Simulation summary

Compound & Space group & System & Theory & Remark & Result & expt. \\
\hline
Ba$_2$LaO$_6$Ta & C2/m & - & PET-OMAD-S (machine-learned potential) & - & volume 16.1 Å³/atom & - \\
Au$_4$MnO$_4$ & I-42m & -1.5% uniaxial strain along [001] & MACE-MPA-0 (machine-learned potential) & - & volume 15.5 Å³/atom & - \\
AlGaP$_2$ & P3m1 & - & PBE+D3 & - & volume 20.8 Å³/atom & - \\
β-Sn & I41/amd & -1.5% biaxial strain in the (001) plane & TPSS & - & density of states within about 0.2 eV of the Fermi energy 0.463 states/eV per atom; average band velocity magnitude at E$_F$ 12.78 10⁵ m/s; energy difference ΔE with respect to the unstrained lattice 4.653 meV/atom; direction-averaged in-plane stress σ$_{ip}$ (positive for tension) -1.951 GPa & - \\
B2 CuPd & - & -2% biaxial strain in the (001) plane & DFT (PBEsol) & - & average band velocity magnitude at E$_F$ 3.623 10⁵ m/s; energy difference ΔE with respect to the unstrained lattice 2.864 meV/atom; direction-averaged in-plane stress σ$_{ip}$ (positive for tension) -1.372 GPa & - \\
Hf$_3$O$_8$Zr & P-4m2 & -0.75% biaxial strain in the (100) plane & DFT (PBEsol) & doubtful & direction-averaged hole mass m$_h$ (harmonic mean) 1.892 m_e & - \\
KO3Cl & Pnma & +6.75% shear strain between [001] and [100] & DFT (PBE) & - & energy difference ΔE with respect to the unstrained lattice 1.661 meV/atom; shear stress component 0.411 GPa & - \\
LiNa$_3$S$_4$ & P-3m1 & - & GW (G0W0@PBE) & - & calculated minimum direct band gap 2.934 eV & - \\
Ni$_3$Sc & Pm-3m & on the lattice of ScPt3 & DFT (PBEsol) & - & mean NN distance 2.795 Å; ⟨d⟩ from the Ni site to its 12 NNs 2.795 Å & - \\
GeN$_4$Si$_2$ & Cc & - & HSE06@PBE & - & calculated minimum direct band gap 4.721 eV & - \\
fcc Cu & - & - & CHGNet 0.3.0 (machine-learned potential) & - & volume 11.8 Å³/atom & volume 11.79 Å³/atom (293 K, diffraction) \\
Ge$_2$PbSi & P-4m2 & on the lattice of SnSiGe2 & r²SCAN+rVV10 & - & calculated E$_{gap}$ 0.00 eV & - \\
Ba$_3$FeN$_3$ & P6$_3$/m & - & SCAN & - & magnetic moment per atom 0.00 Bohr magnetons per atom & - \\
Mn$_3$Ni$_2$PtSb$_3$ & P3m1 & - & SevenNet-0 (machine-learned potential) & - & bulk elastic modulus 104 GPa & - \\
SSe$_3$W$_2$ & P3m1 & - & HSE06 hybrid DFT & - & calculated E$_{gap}$ 1.26 eV & - \\
C$_3$GePb$_4$ & P-4m2 & -3% biaxial strain in the (001) plane & revPBE+D3(BJ) & - & volume 21.4 Å³/atom & - \\
WTiSe3Te & - & sheet, -0.75% biaxial strain in its plane & DFT (PBE) & doubtful & E$_{vac}$ − E$_F$ 5.42 eV & - \\
TiSiC2 & P3m1 & - & MACE-MPA-0+D3(BJ) (machine-learned potential) & - & G$_H$ 69.61 GPa; isotropic Young's modulus in the Voigt–Reuss–Hill (VRH) scheme 185.2 GPa; elastic stiffness coefficient c$_{11}$ 303.6 GPa; elastic stiffness coefficient c$_{12}$ 141.7 GPa; elastic stiffness coefficient c$_{13}$ 141.1 GPa; elastic stiffness coefficient c$_{33}$ 210.9 GPa & - \\
Ta3V & Cmmm & on the lattice of Ta3Nb & DFT (PBE) & - & density of states within about 0.2 eV of the Fermi energy 1.559 states/eV per atom; average band velocity magnitude at E$_F$ 3.627 10⁵ m/s & - \\
CrMoO$_6$ & Pm & - & PET-OMAD-S+D3(BJ) (machine-learned potential) & without LO-TO splitting & highest phonon wavenumber at q = 0 (without LO–TO splitting) 1043 cm⁻¹ & - \\
ordered Mg$_{0.5}$Cd$_{0.5}$S$_{0.25}$Se$_{0.25}$Te$_{0.5}$ & Pmm2 & -1% (001) biaxial strain & r2SCAN meta-GGA & - & effective mass of electrons 0.18 m_e & - \\
Na$_2$O$_4$S-V & - & - & r2SCAN meta-GGA & - & volume 12.5 Å³/atom & volume 12.67 Å³/atom (diffraction) \\
CdZn5Te6 & P3m1 & - & r2SCAN meta-GGA & - & elastic stiffness coefficient c$_{33}$ 97.38 GPa; elastic stiffness coefficient c$_{44}$ 18.04 GPa & - \\
Cl$_5$CsPb$_2$ & I4/mcm & at 3 GPa & r²SCAN0 & - & calculated E$_{gap}$ 5.65 eV & Cl5CsPb2 (I4/mcm) at ambient pressure: optical gap 4.46 eV (powder, diffuse reflectance onset) \\